{"compound": "Ag4Ni", "space_group": "C2/m", "method": "DFT-PBEsol", "a-axis length [Å]": 4.857, "unit-cell parameter b [Å]": 2.801, "lattice constant c [Å]": 11.45, "D_calc [g/cm³]": 10.56, "mean nearest-neighbor separation [Å]": 2.705, "average bond length from Ag to its 12 closest atoms [Å]": 2.812}
{"compound": "Heusler YCu2In", "method": "DFT-PBEsol", "a-axis length [Å]": 6.539, "D_calc [g/cm³]": 7.857, "mean nearest-neighbor separation [Å]": 2.832, "measured": "a = 6.601 Å (diffraction)"}
{"compound": "Pd2AuIn4", "space_group": "C2/m", "method": "DFT-PBEsol", "remark": "doubtful: the k-mesh, or the interpolation on it, may be too coarse", "a-axis length [Å]": 7.271, "unit-cell parameter b [Å]": 4.278}
{"compound": "stannite Cu2ZnGeS4", "system": "-0.5% biaxial strain in the (001) plane", "method": "hybrid DFT (HSE06)", "a-axis length [Å]": 5.281, "lattice constant c [Å]": 10.79, "D_calc [g/cm³]": 4.340, "mean nearest-neighbor separation [Å]": 2.273, "d_min(S–first shell) [Å]": 2.241, "d_max from S to its first coordination shell [Å]": 2.361, "measured": "unstrained Cu2ZnGeS4 (stannite, I-42m): a = 5.342, c = 10.513 Å (300 K), density 4.354 g/cm³ (300 K, X-ray)"}
{"compound": "AlB4P5", "space_group": "R3m", "method": "DFT (r2SCAN)", "a-axis length [Å]": 3.318, "lattice constant c [Å]": 41.70, "D_calc [g/cm³]": 2.821, "mean nearest-neighbor separation [Å]": 1.998}
{"compound": "CsAgAlF6", "space_group": "C2", "method": "DFT (r2SCAN)", "a-axis length [Å]": 5.652, "unit-cell parameter b [Å]": 9.327, "lattice constant c [Å]": 6.324, "D_calc [g/cm³]": 3.804, "mean nearest-neighbor separation [Å]": 1.974, "cell angle beta (conventional cell) [°]": 91.20}
{"compound": "B3N2P", "space_group": "Imm2", "method": "DFT-PBEsol", "a-axis length [Å]": 2.772, "unit-cell parameter b [Å]": 8.397, "lattice constant c [Å]": 3.940, "D_calc [g/cm³]": 3.310, "mean nearest-neighbor separation [Å]": 1.640, "d_min(P–first shell) [Å]": 1.851}
{"compound": "Fe2Co3Ge", "space_group": "P-3m1", "system": "-1% uniaxial strain along [0001]", "method": "DFT (r2SCAN)", "a-axis length [Å]": 4.036, "lattice constant c [Å]": 4.902, "D_calc [g/cm³]": 8.669, "mean nearest-neighbor separation [Å]": 2.438, "d_min(Fe–first shell) [Å]": 2.432, "d_max from Fe to its first coordination shell [Å]": 2.860}
{"compound": "Al3GaP2As2", "space_group": "Amm2", "method": "DFT (r2SCAN)", "a-axis length [Å]": 3.942, "unit-cell parameter b [Å]": 7.881, "lattice constant c [Å]": 11.14, "D_calc [g/cm³]": 3.478, "mean nearest-neighbor separation [Å]": 2.399, "d_min(P–first shell) [Å]": 2.384}
{"compound": "YSc2InN4", "space_group": "Pmmm", "system": "+1.5% biaxial strain in the (010) plane", "method": "DFT (r2SCAN)", "a-axis length [Å]": 3.345, "unit-cell parameter b [Å]": 4.652, "lattice constant c [Å]": 6.616, "D_calc [g/cm³]": 5.638, "mean nearest-neighbor separation [Å]": 2.326, "d_min(Y–first shell) [Å]": 2.326}
{"compound": "TiNbWAl", "space_group": "P4mm", "system": "at 5 GPa", "method": "DFT (r2SCAN)", "a-axis length [Å]": 3.249, "lattice constant c [Å]": 6.065, "D_calc [g/cm³]": 9.119, "mean nearest-neighbor separation [Å]": 2.733, "d_min(Al–first shell) [Å]": 2.761, "d_max from Al to its first coordination shell [Å]": 3.249}
{"compound": "InGaAl6N8", "space_group": "P3m1", "method": "DFT (r2SCAN)", "a-axis length [Å]": 3.164, "lattice constant c [Å]": 20.54, "D_calc [g/cm³]": 4.276, "mean nearest-neighbor separation [Å]": 1.906}
{"compound": "Ca4Bi6O13", "space_group": "Amm2", "system": "at 5 GPa", "method": "hybrid DFT (HSE06)", "a-axis length [Å]": 7.124, "unit-cell parameter b [Å]": 16.95, "lattice constant c [Å]": 5.820, "D_calc [g/cm³]": 7.665, "mean nearest-neighbor separation [Å]": 2.126, "d_min(O–first shell) [Å]": 2.025, "measured": "Ca4Bi6O13 (Amm2): a = 7.231 Å (powder X-ray diffraction, on the paper's own axes)"}
{"compound": "MoSi2-type Ti2Pd", "system": "+1.5% biaxial strain in the (110) plane", "method": "DFT (r2SCAN)", "a-axis length [Å]": 3.106, "lattice constant c [Å]": 10.07, "D_calc [g/cm³]": 6.916, "mean nearest-neighbor separation [Å]": 2.721, "d_min(Pd–first shell) [Å]": 2.721, "d_max from Pd to its first coordination shell [Å]": 2.772, "measured": "unstrained Ti2Pd (C11b, I4/mmm): a = 3.096, c = 10.104 Å"}
{"compound": "Cd4Se3Te", "space_group": "P3m1", "method": "DFT (r2SCAN)", "a-axis length [Å]": 4.415, "lattice constant c [Å]": 14.41, "D_calc [g/cm³]": 5.559, "mean nearest-neighbor separation [Å]": 2.678}
{"compound": "FeS", "space_group": "P63/mmc", "method": "DFT (r2SCAN)", "a-axis length [Å]": 3.334, "lattice constant c [Å]": 5.082, "D_calc [g/cm³]": 5.967, "mean nearest-neighbor separation [Å]": 2.306, "average bond length from Fe to its 6 closest atoms [Å]": 2.306, "measured": "FeS (hexagonal): density 4740 kg/m³ (298 K)"}
{"compound": "Zn4AsPN6", "space_group": "Cm", "method": "hybrid DFT (HSE06)", "a-axis length [Å]": 5.524, "unit-cell parameter b [Å]": 9.484, "lattice constant c [Å]": 5.036, "D_calc [g/cm³]": 5.683, "mean nearest-neighbor separation [Å]": 1.794, "cell angle beta (conventional cell) [°]": 90.28}
{"compound": "SnGeSi4", "space_group": "P3m1", "system": "+1.6% uniaxial strain along [0001]", "method": "DFT (r2SCAN)", "a-axis length [Å]": 3.990, "lattice constant c [Å]": 20.04, "D_calc [g/cm³]": 3.651, "mean nearest-neighbor separation [Å]": 2.425, "d_min(Si–first shell) [Å]": 2.365, "d_max from Si to its first coordination shell [Å]": 2.628}
{"compound": "Ru2PtAl3", "space_group": "Cmmm", "method": "DFT (r2SCAN)", "a-axis length [Å]": 4.187, "unit-cell parameter b [Å]": 12.60, "lattice constant c [Å]": 3.064, "D_calc [g/cm³]": 9.822, "mean nearest-neighbor separation [Å]": 2.569, "d_min(Al–first shell) [Å]": 2.557}
{"compound": "CaMg2N2", "space_group": "P-3m1", "method": "DFT (r2SCAN)", "a-axis length [Å]": 3.530, "lattice constant c [Å]": 6.058, "D_calc [g/cm³]": 2.964, "mean nearest-neighbor separation [Å]": 2.212, "d_min(N–first shell) [Å]": 2.114, "d_max from N to its first coordination shell [Å]": 2.253, "measured": "a = 3.54, c = 6.091 Å"}
{"compound": "Heusler ZrPd2Sn", "method": "DFT (r2SCAN)", "a-axis length [Å]": 6.593, "D_calc [g/cm³]": 9.801, "mean nearest-neighbor separation [Å]": 2.855, "measured": "a = 6.561 Å (cubic MnCu2Al-type full Heusler, 300 K, powder XRD)"}
{"compound": "K3ClBr2", "space_group": "P-3m1", "system": "at 1 GPa", "method": "DFT (r2SCAN)", "a-axis length [Å]": 4.518, "lattice constant c [Å]": 11.07, "D_calc [g/cm³]": 2.651, "mean nearest-neighbor separation [Å]": 3.179, "d_min(Cl–first shell) [Å]": 3.126, "d_max from Cl to its first coordination shell [Å]": 3.126}
{"compound": "Mg2STe", "space_group": "P3m1", "system": "-1% uniaxial strain along [0001]", "method": "hybrid DFT (HSE06)", "a-axis length [Å]": 4.302, "lattice constant c [Å]": 13.84, "D_calc [g/cm³]": 3.119, "mean nearest-neighbor separation [Å]": 2.553, "d_min(Mg–first shell) [Å]": 2.422, "d_max from Mg to its first coordination shell [Å]": 2.794}
{"compound": "GeO", "space_group": "P4/nmm", "method": "r2SCAN+rVV10", "a-axis length [Å]": 3.553, "lattice constant c [Å]": 4.323, "D_calc [g/cm³]": 5.395, "mean nearest-neighbor separation [Å]": 2.052, "average bond length from Ge to its 4 closest atoms [Å]": 2.052}